{"formula": "NaBa2IO6", "sg": "No. 225", "case": "pH: 7", "xc": "a Pourbaix diagram (r2SCAN, with tabulated energies of ions and oxides)", "aqueous decomposition free energy ΔG_pbx at 1.23 V and pH 7 [eV per atom]": 0.13, "proportion of atoms other than O and H forming aqueous or gaseous species at 1.23 V and pH 7 [%]": 100, "Pilling–Bedworth ratio for the O-containing solids formed at pH 7 and 1.23 V": 0.0}